First-principles data

Q: What does r2SCAN+D4 give for orthorhombic GaAl4SbAs4 in Imm2 (at p = 6 GPa)?
A: The volume is 22 Å³ per atom.

In experiments on MnSn2 (I4/mcm), the volume is 19.94 Å³/atom (157 K, diffraction).
Q: What does r²SCAN give for tetragonal MnSn2 (manganese distannide) in I4/mcm?
A: The volume is 22 Å³ per atom.

Task: estimate the PET-OMAD-S (machine-learned potential) result for cubic MgCaScIn in F-43m.
Answer: volume 25 Å³ per atom

Task: estimate the GGA-PBEsol result for hexagonal Ti2W3N5 in P-6m2.
Answer: volume 10 Å³ per atom

Task: estimate the HSE result for cubic Pd2AgZn in Fm-3m (at p = 8 GPa).
Answer: volume 14 Å³ per atom

Task: estimate the GGA-PBEsol result for cubic perovskite BaMoO3 in Pm-3m (uniaxial [001] strain of +0.5%).
Answer: volume 13 Å³ per atom

Experimentally, LiAlO2 (P41212) has a volume of 10.43 Å³/atom (345 K, diffraction).
Q: What does MACE-MPA-0+D3(BJ) (machine-learned potential) give for tetragonal LiAlO2 (lithium aluminate) in I-42d?
A: The volume is 10 Å³ per atom.

Q: What does HSE give for orthorhombic InGa3PBi3 in Pmm2?
A: The volume is 30 Å³ per atom.

Q: What does GGA-PBEsol give for tetragonal CdSnAs2 (cadmium tin arsenide) in P-4m2 (+1.2% (001) biaxial strain)?
A: The volume is 28 Å³ per atom.

Task: estimate the PBEsol+D3(BJ) result for tetragonal SrMg6InGa in P4mm.
Answer: volume 23 Å³ per atom

Q: What does PBEsol+U+D3(BJ) give for orthorhombic NdGeBi in Cmcm?
A: The volume is 25 Å³ per atom.

Task: estimate the WC result for tetragonal HfTiAu2 in P4mm.
Answer: volume 18 Å³ per atom

Task: estimate the HSE result for monoclinic K5H4F in C2/m.
Answer: volume 22 Å³ per atom

Q: What does HSE give for Na2BaP2 in I4/mmm?
A: The volume is 25 Å³ per atom.

Experimentally, CdAl2Se4 (I-4) has a volume of 25.20 Å³/atom (diffraction).
Task: estimate the vdW-DF3-opt2 result for thiogallate-type cadmium aluminum selenide.
Answer: volume 26 Å³ per atom

Task: estimate the GGA-PBEsol result for Y6SnGeC2 in Fm-3m.
Answer: volume 22 Å³ per atom

Task: estimate the r²SCAN result for cubic Hf3SiC in Pm-3m.
Answer: volume 17 Å³ per atom

Task: estimate the HSE12s result for Zr4SnGe in Imma.
Answer: volume 21 Å³ per atom

Task: estimate the BEEF-vdW result for tetragonal AgCdSn in I4mm.
Answer: volume 24 Å³ per atom

Q: What does GGA-PBEsol give for orthorhombic Al5P3As2 in Imm2 (at p = 4 GPa)?
A: The volume is 20 Å³ per atom.

Q: What does r²SCAN give for hexagonal VPdS2 in P-6m2?
A: The volume is 16 Å³ per atom.

Task: estimate the GGA-PBEsol result for tetragonal Zr2Bi in I4/mmm.
Answer: volume 23 Å³ per atom

Task: estimate the rSCAN result for monoclinic LiAs3 in C2/m.
Answer: volume 20 Å³ per atom

Q: What does TPSS give for Cu3Au-type PtCu3?
A: The volume is 13 Å³ per atom.